Task: estimate the PBEsol result for hexagonal Al3Hf3Nb2 (P63/mcm, #193).
Answer: volume 18.4 Å³ per atom

Q: What does LAK give for tetragonal ordered Sn0.1Si0.9 (I-4m2, #119)?
A: The volume is 21.8 Å³ per atom.

Q: What does PET-OMAD-S (machine-learned potential) give for tetragonal As2Br3Ca6Cl3 (P-4m2, #115)?
A: The volume is 27.5 Å³ per atom.

Q: What does r2SCAN give for LaIrGe3 (I4mm) (at 2 GPa)?
A: The volume is 19.6 Å³ per atom.

Q: What does PBEsol give for tetragonal CrHf4N5 (I4/m, #87) (under biaxial strain of -2% in the (001) plane)?
A: The volume is 10.5 Å³ per atom.

Task: estimate the r2SCAN result for tetragonal Ga4LaPt4Y (P4mm, #99) (at p = 16 GPa).
Answer: volume 17.1 Å³ per atom

Q: What does PBEsol give for monoclinic B8CrMo (C2/m, #12)?
A: The volume is 7.9 Å³ per atom.

Q: What does PBEsol give for B1 MgTe (starting from the P3221 structure)?
A: The volume is 25.8 Å³ per atom.
In the lab, MgTe (P63mc) shows a volume of 33.00 Å³/atom (diffraction).

Task: estimate the MACE-MPA-0 (machine-learned potential) result for trigonal CdMg2O6Zn3 (P3m1, #156) (under biaxial strain of -1% in the (11-20) plane).
Answer: volume 10.4 Å³ per atom

Task: estimate the PBEsol result for fcc Ru.
Answer: volume 13.3 Å³ per atom
In experiments on Ru (P63/mmc), the volume is 13.57 Å³/atom (diffraction).

Task: estimate the PBEsol result for white tin (Sn).
Answer: volume 26.7 Å³ per atom
In the lab, it shows a volume of 27.05 Å³/atom (diffraction).

Task: estimate the PET-OMat-S (machine-learned potential) result for trigonal Si5Sn (P3m1, #156).
Answer: volume 22.7 Å³ per atom

Q: What does SevenNet-0 (machine-learned potential) give for orthorhombic ordered Si0.5Sn0.5 (Ama2, #40)?
A: The volume is 27.5 Å³ per atom.

Task: estimate the r2SCAN result for trigonal AlBP2 (P3m1, #156).
Answer: volume 15.9 Å³ per atom

Q: What does PBEsol give for trigonal MoN4Nb2Zr (P-3m1, #164) (under biaxial strain of +2% in the (11-20) plane)?
A: The volume is 11.0 Å³ per atom.

Q: What does PBE give for ZnO (P42/mmc)?
A: The volume is 12.5 Å³ per atom.
As measured, ZnO (P63mc) has a volume of 11.90 Å³/atom (293 K, diffraction).

Q: What does PBEsol give for tetragonal Mg2PdZn (P4/mmm, #123)?
A: The volume is 16.3 Å³ per atom.

Q: What does PBE give for Ba2CoReO6 (Fm-3m)?
A: The volume is 13.5 Å³ per atom.

Task: estimate the GFN1-xTB (tight binding) result for orthorhombic BN (Fmm2, #42) (under biaxial strain of +1.5% in the (010) plane).
Answer: volume 9.5 Å³ per atom
Measurements on unstrained BN (F-43m) find a volume of 5.91 Å³/atom (diffraction).

Q: What does SevenNet-0 (machine-learned potential) give for orthorhombic Co2PdPt (Pmmm, #47)?
A: The volume is 13.5 Å³ per atom.

Task: estimate the LDA result for trigonal Te (P3121) (-1% biaxial strain in the (0001) plane).
Answer: volume 30.7 Å³ per atom
In experiments on unstrained Te (P3121), the volume is 34.00 Å³/atom (diffraction).

Q: What does rSCAN give for fluorite-type F2Pb?
A: The volume is 17.0 Å³ per atom.
Experimentally, it has a volume of 18.02 Å³/atom (diffraction).

Q: What does PBE give for orthorhombic ordered AlSe0.5S0.5 (Pmn21, #31) (uniaxial strain ∥ [001]: +0.5%)?
A: The volume is 25.5 Å³ per atom.

Q: What does Buckingham (force field) give for trigonal O2Ti (P3221, #154) (under biaxial strain of -1.6% in the (0001) plane)?
A: The volume is 21.2 Å³ per atom.
Experimentally, unstrained O2Ti (P42/mnm) has a volume of 10.41 Å³/atom (diffraction).

Task: estimate the optB88-vdW result for As (Pm-3m).
Answer: volume 21.6 Å³ per atom
In experiments on As (R-3m), the volume is 21.30 Å³/atom (4 K, diffraction).

Q: What does LDA give for Mg2Si (Fm-3m)?
A: The volume is 20.8 Å³ per atom.
Experiment gives it a volume of 21.34 Å³/atom (diffraction).

Q: What does PET-OMat-S (machine-learned potential) give for In2ScAlN4 (Cm) (-2% uniaxial strain along [100])?
A: The volume is 14.1 Å³ per atom.

Task: estimate the PBE result for NbVN2 (Pmm2) (+0.8% biaxial strain in the (001) plane).
Answer: volume 9.9 Å³ per atom

Q: What does CHGNet 0.3.0 (machine-learned potential) give for rock-salt MgSe (Fm-3m)?
A: The volume is 20.8 Å³ per atom.

Q: What does PET-OMAD-S (machine-learned potential) give for monoclinic ordered CdS0.5Se0.5 (C2, #5)?
A: The volume is 26.4 Å³ per atom.

Task: estimate the PBEsol result for PtSi (P63mc).
Answer: volume 18.9 Å³ per atom
As measured, PtSi (Pnma) has a volume of 14.95 Å³/atom (diffraction).

Q: What does PBEsol give for triclinic As3O14PSi2 (P1, #1) (under biaxial strain of +2% in the (001) plane)?
A: The volume is 10.7 Å³ per atom.